DFT results

According to DFT (r2SCAN), TiMoZn4 in F-43m has a V/N of 14.0 Å³/atom.
At the r2SCAN+U level, PdNiCsF6 in C2, no. 5 shows a V/N of 18.3 Å³/atom.
According to DFT (r2SCAN), Zn15Nd2Ge2 in R-3m, no. 166 has a V/N of 16.3 Å³/atom. Experimentally, Zn15Nd2Ge2 (R-3m) has a volume of 16.53 Å³/atom (diffraction).
According to DFT (r2SCAN), SnZn2Rh4Mg in P4/mmm, no. 123 has a V/N of 14.4 Å³/atom.
At the DFT (r2SCAN) level, Cu4Mg7La3 in C2/m, no. 12 shows a V/N of 22.5 Å³/atom.
At the DFT (r2SCAN) level, SrRuPdGe2 in I-4m2 shows a V/N of 19.4 Å³/atom.
According to DFT (r2SCAN), CuK3H4 in Pmmn, no. 59 has a V/N of 17.2 Å³/atom.
According to DFT (r2SCAN), Cu2BiGdO2S2 in P4mm, no. 99 has a V/N of 15.7 Å³/atom.